With r2SCAN, we obtain for monoclinic intermetallic NbMo5 in C2/m a mean atomic volume of 16.0 A^3/atom.
Calculations on cubic intermetallic ThCuIn in F-43m with r2SCAN yield a density of states at the Fermi level of 0.10 per eV per atom.
Calculations on monoclinic La2N2Te in C2/c with r2SCAN shifted to the HSE06 gap yield a refractive index at 589 nm for light polarized almost perpendicular to the bc plane of 3.20, a 589 nm refractive index for polarization 7° off the c-axis of 3.47 and a refractive index at 589 nm for light polarized along b of 3.51.
Calculations on monoclinic intermetallic Ca3CuAl3 in C2/m with r2SCAN yield an ε_1 at 633 nm of -8.5 and an optical dielectric constant (imaginary part, 633 nm) of 13.
With r2SCAN, we obtain for hexagonal intermetallic CeAuSn in P63/mmc a net spin moment of 0.00 μB per atom.
Calculations on cubic potassium lithium copper fluoride K2LiCuF6 in Fm-3m with r2SCAN yield a ΔE_hull of 0.0 meV per atom, a cohesive energy of 3.87 eV atom⁻¹ and a theoretical density of 3.54 g/cc.
With r2SCAN+rVV10, we obtain for monoclinic intermetallic Ba3Al2Bi4 in C2/c an energy separation between the two highest valence bands of 0.37 eV.
With r2SCAN, we obtain for Sc4Pt5Al in P4/mmm a R at λ = 450 nm of 34 %, a R at λ = 550 nm of 58 %, a R at λ = 633 nm of 58 % and a R at λ = 650 nm of 61 %.
Calculations on K4CeTb3S8 in R-3m with r2SCAN+rVV10 yield an electron effective mass in the ab plane of 0.61 mₑ and an electron effective mass m_e* along the c direction of 0.80 mₑ.
With r2SCAN+U, we obtain for cubic lutetium nickel oxide LuNi2O4 in Fd-3m an asymmetry parameter η of the O EFG tensor of 0.00, a modulus of the oxygen nuclear quadrupole coupling e²Qq/h of 3.24 MHz and a frequency of the uppermost O NQR line of 0.972 MHz.
With r2SCAN, we obtain for hexagonal Sc4NiC2Bi in P-6m2 a free-carrier plasma frequency of 3.62 eV, an rms electron group velocity at E_F of 4.99 ×10⁵ m/s, a ρ·λ of 24.7 ×10⁻¹⁶ Ω m², a smallest principal plasma frequency of 0.80 eV, a maximum Drude plasma frequency of 4.40 eV and a product of bulk resistivity and mean free path (ρ_0λ) along the optimal axis of 17.1 ×10⁻¹⁶ Ω m².
With r2SCAN+rVV10, we obtain for Co5IrTe12 in C2/m a mean atomic volume of 23.4 A^3/atom.
With r2SCAN, we obtain for tetragonal intermetallic V2RhPd2 in I4/mmm a net spin moment of 0.00 μB per atom.
Calculations on monoclinic sodium lithium manganese oxide NaLiMnO3 in C2/m with r2SCAN+U yield a net spin moment of 0.00 μB per atom.
With r2SCAN, we obtain for tetragonal intermetallic Ti5Fe4Ga in P4/mmm a density of states at the Fermi level of 0.55 per eV per atom.
Calculations on triclinic C15H10BF2NO in P-1 with r2SCAN+rVV10 yield a ΔE_hull of 175 meV per atom, a cohesive energy of 5.53 eV atom⁻¹ and a theoretical density of 1.64 g/cc.
With r2SCAN, we obtain for hexagonal zirconium tin antimonide Zr6SnSb2 in P-62m a free-carrier plasma frequency of 1.61 eV, an rms electron group velocity at E_F of 2.95 ×10⁵ m/s, a ρ·λ of 58.9 ×10⁻¹⁶ Ω m², a smallest principal plasma frequency of 1.59 eV, a maximum Drude plasma frequency of 1.65 eV and a product of bulk resistivity and mean free path (ρ_0λ) along the optimal axis of 56.7 ×10⁻¹⁶ Ω m².
Calculations on tetragonal intermetallic LaFe4Ga8 in I4/mmm with r2SCAN (remark: metallic, and in good metals electrons carry most of the heat) yield a B/G of 1.67, a speed of sound (longitudinal) of 4.82 km s⁻¹, a transverse sound velocity of 2.78 km s⁻¹, a mean acoustic wave velocity of 3.09 km s⁻¹, a θ_D of 370 K and a lower limit of lattice thermal conductivity of 0.93 W/m-K.
With r2SCAN, we obtain for monoclinic LiSiS2 in P2/m an effective electron mass in the b direction of 0.16 mₑ, an electron effective mass at 6° from the a axis of 1.3 mₑ and a m_e* at 6° from the ab-plane normal of 3.4 mₑ.
Calculations on monoclinic intermetallic Co6NiPd in C2/m with r2SCAN yield a number of electrons in occupied 3d states per Co atom of 7.7, an occupied Co 3d band center relative to the Fermi level of -2.92 eV, a number of electrons in occupied 3d states per Ni atom of 8.8, an occupied Ni 3d band center relative to the Fermi level of -2.31 eV, a number of electrons in occupied 4d states per Pd atom of 9.3 and an occupied Pd 4d band center relative to the Fermi level of -3.94 eV.
With r2SCAN, we obtain for ZnGeAs2 in R3m a mean atomic volume of 22.8 A^3/atom. Experimentally, ZnGeAs2 (I-42d) has a volume of 22.40 Å³/atom (diffraction).
Calculations on tetragonal Fr2PCl5 in I4mm with r2SCAN+rVV10 yield a principal EFG component V_zz at the Fr site of 7.01 ×10²¹ V/m², an asymmetry parameter η of the Fr EFG tensor of 0.66, a principal EFG component V_zz at the P site of -5.01 ×10²¹ V/m² and an asymmetry parameter η of the P EFG tensor of 0.00.
Calculations on monoclinic NaV2O6H in C2/c with r2SCAN yield a formation energy of -2.23 eV atom⁻¹.
With r2SCAN, we obtain for monoclinic strontium lutetium rhodium oxide Sr2LuRhO6 in P21/c a free-carrier plasma frequency of 1.62 eV, an rms electron group velocity at E_F of 1.87 ×10⁵ m/s, a ρ·λ of 39.0 ×10⁻¹⁶ Ω m², a smallest principal plasma frequency of 1.56 eV, a maximum Drude plasma frequency of 1.69 eV and a product of bulk resistivity and mean free path (ρ_0λ) along the optimal axis of 36.3 ×10⁻¹⁶ Ω m².
With r2SCAN, we obtain for monoclinic actinium palladium oxide Ac5Pd2O12 in C2/m a mean atomic volume of 16.7 A^3/atom.
Calculations on monoclinic C6H4N2O7 in P21 with r2SCAN+rVV10 yield an electron effective mass along [100] of 1.6 mₑ.
Calculations on orthorhombic zinc manganese zirconium sulfide ZnMnZrS4 in Imma with HSE06 yield a theoretical E_gap of 0.40 eV.
Calculations on the 119Sn Mössbauer spectrum of tetragonal intermetallic Ba2Pd4PtSn3 in P-4m2 with r2SCAN yield an average isomer shift relative to CaSnO3 or SnO2 of 1.96 mm/s.
With r2SCAN, we obtain for monoclinic calcium platinum gallium germanide Ca2Pt2Ga3Ge in Cm a principal EFG component V_zz at the Ge site of 6.85 ×10²¹ V/m², an asymmetry parameter η of the Ge EFG tensor of 0.40, a modulus of the germanium nuclear quadrupole coupling e²Qq/h of 32.5 MHz and a frequency of the uppermost Ge NQR line of 5.34 MHz.
With r2SCAN+rVV10, we obtain for monoclinic NH4Sn(SO4)F in P21/c an electron effective mass at 19° from the a axis of 0.63 mₑ, a m_e* at 19° from the ab-plane normal of 1.2 mₑ and an effective electron mass in the b direction of 4.8 mₑ.
With r2SCAN, we obtain for ScZr2As in Cmcm a bulk modulus B of 99 GPa.
Calculations on orthorhombic ruthenium tribromide (RuBr3) in Pmmn with r2SCAN+rVV10 yield an electron effective mass along [100] of 0.71 mₑ, an electron effective mass m_e* along the c direction of 2.4 mₑ and an effective electron mass in the b direction of 11 mₑ.